Computed values

Sc3InN4 in C2/m, +2.25% biaxial strain in the (001) plane, other dimensions held; PBE; hole effective mass (harmonic mean over directions) 0.540 mₑ; energy difference ΔE with respect to the unstrained lattice 15.58 meV atom⁻¹; mean in-plane normal stress in the tension-positive convention 9.061 GPa
VBe$_{12}$ in I4/mmm; LDA (VWN); electronic density of states near the Fermi level (within about 0.4 eV) 0.239 states/eV per atom; spin polarization near the Fermi level -0.53 %; largest atomic spin magnetic moment 0.160 μ_B
YLaO$_{3}$ in P$\bar{3}$m1, [11$\bar{2}$0]–[1$\bar{1}$00] shear strain: +2.25%; PBE; ⟨d$_{NN}$⟩ 2.360 Å; minimum distance from La to its nearest neighbors 2.319 Å; longest La–X distance (X = first-shell neighbor) 2.735 Å
Ti$_{2}$Ba$_{3}$O$_{7}$ in Fmm2, (001) in-plane biaxial strain of +2%; rigid-ion Morse (force field) (remark: doubtful); average volume per atom 14.7 A^3/atom
TaN in P$\bar{6}$2m; PBEsol; electronic density of states near the Fermi level (within about 0.2 eV) 0.096 states/eV per atom
PbSnCu$_{6}$ in Pmm2; PET-MAD-S 1.6 (machine-learned potential) (remark: without LO-TO splitting); highest-frequency Γ mode without LO–TO splitting 208 cm-1
Ga$_{3}$PAs$_{2}$ in Cc, (010) in-plane biaxial strain of +1.5%; LDA; hole effective mass (harmonic mean over directions) 0.101 mₑ; energy difference ΔE with respect to the unstrained lattice 4.999 meV atom⁻¹; mean in-plane normal stress in the tension-positive convention 2.478 GPa
PdPt2Te3 in Cmc21; r2SCAN+rVV10 (remark: doubtful: it includes the strain energy of another functional's geometry); enthalpy of formation -0.26 eV atom⁻¹
WHfSe$_{4}$, isolated sheet; r2SCAN (remark: doubtful: it includes the strain energy of another functional's geometry); enthalpy of formation -0.83 eV atom⁻¹
B2 CsI, (110) in-plane biaxial strain of -1.2%; PET-OMAD-S (machine-learned potential); average volume per atom 44.8 A^3/atom [observed: unstrained CsI (Pm-3m): volume = 47.62 Å³/atom (diffraction)]
TiMnCl$_{6}$, isolated sheet, biaxially strained in plane by +1.2%; PBEsol; largest atomic spin magnetic moment 4.201 μ_B; energy difference ΔE with respect to the unstrained lattice 0.145 meV atom⁻¹; mean in-plane stress (σ$_{xx}$ + σ$_{yy}$)/2 (negative in compression) 0.332 N/m
Ru$_{3}$O$_{8}$ in Cmmm; WC; electronic density of states near the Fermi level (within about 0.4 eV) 0.536 states/eV per atom
CsCl-type RuSi; PBEsol; calculated band gap 0.00 eV [observed: RuSi (P213): band gap = 0.31 eV (activated resistivity)]
ordered Sn$_{0.5}$Si$_{0.25}$Ge$_{0.25}$O$_{2}$ in Imm2; r2SCAN; lattice parameter a 6.423 Å; unit-cell parameter b 6.461 Å; cell parameter along the c axis 5.992 Å; volumetric mass density 6.226 g/cm3; ⟨d$_{NN}$⟩ 1.858 Å
SnCdO$_{3}$ in C2/m; LDA; average volume per atom 13.5 A^3/atom
ZnSiN$_{2}$ in P3m1, at 3 GPa; PBE; frequency of the lowest Γ-point optical mode (negative values denote imaginary frequencies) 162.2 cm-1
Zr$_{2}$ScKO$_{6}$ in Amm2, at 16 GPa; PBEsol; average volume per atom 12.6 A^3/atom
Bi$_{2}$Ag$_{2}$SO$_{3}$ in Imm2; r2SCAN+D3(BJ); enthalpy of formation -0.64 eV atom⁻¹
orthorhombic MnP in Pnma, +3% uniaxial strain along [010]; PBE; electronic density of states near the Fermi level (within about 0.2 eV) 0.494 states/eV per atom; spin polarization near the Fermi level -52.27 %; largest atomic spin magnetic moment 1.555 μ_B; tension-positive uniaxial stress 5.053 GPa [observed: unstrained MnP (Pnma): ordered moment = 1.3 μB (for Mn)]
WSiO$_{4}$ in F$\bar{4}$3m; LDA; electronic density of states near the Fermi level (within about 0.2 eV) 0.805 states/eV per atom
Cu$_{3}$NaO$_{2}$ in R$\bar{3}$m; WC; CBM effective mass 2.38 mₑ
ZrGeO$_{4}$ in I$\bar{4}$m2; PBE; calculated smallest direct gap 3.151 eV
ordered Cd$_{0.75}$Zn$_{0.25}$O in P$\bar{6}$m2; LDA (remark: doubtful); electronic density of states near the Fermi level (within about 0.2 eV) 0.031 states/eV per atom
NiAs-type CrTe, -3% biaxial (0001) strain at constant perpendicular cell length; PBEsol; ⟨d$_{NN}$⟩ 2.696 Å; minimum distance from Cr to its nearest neighbors 2.696 Å; longest Cr–X distance (X = first-shell neighbor) 2.953 Å